Computed values

| Formula | Symmetry | Method | Result | measured |
|---|---|---|---|---|
| MgSi<sub>4</sub>C<sub>4</sub>O | P3m1 | DFT (PBEsol) | volume 10.2 Å³/atom | - |
| TiO<sub>2</sub> | Pbca | r2SCAN meta-GGA | volume 9.5 Å³/atom | TiO2 (P42/mnm): volume = 10.40 Å³/atom (diffraction) |
| Y<sub>11</sub>BeW<sub>12</sub>O<sub>48</sub> | P1 | r2SCAN+U | shear modulus 62 GPa; Young's modulus 159 GPa | - |
| Ni<sub>3</sub>IrPt<sub>2</sub> | P3m1 | r2SCAN meta-GGA | magnetic moment 0.00 μB/atom | - |